hybrid DFT (HSE06) predicts that Ba3SrN4Br2 (space group P1) (lattice parameters set to Ba3SrN4I2 values) has a density of states within about 0.2 eV of the Fermi level of 0.152 states/eV per atom.
HSE12s predicts that Y3ZnHgIn (space group I4/mmm) has a volume of 25 Å³ per atom.
DFT (r2SCAN) predicts that copper zinc germanium selenide (space group I-4) has a density of 5.539 g/cm³, a mean distance to the nearest neighbour of 2.406 Å, a lattice constant a of 5.599 Å, a lattice constant c of 11.11 Å and a mean distance from the Ge site to its 4 nearest neighbours of 2.412 Å. When Cu2ZnGeSe4 (I-4) is measured, a = 5.61 Å (X-ray diffraction). When Cu2ZnGeSe4 (tetragonal) is measured, the density is 5.52 g/cm³ (calculated from X-ray cell).
hybrid DFT (HSE06) gives CrC4 (space group P4/mnc) (remark: doubtful) a volume of 10 Å³ per atom.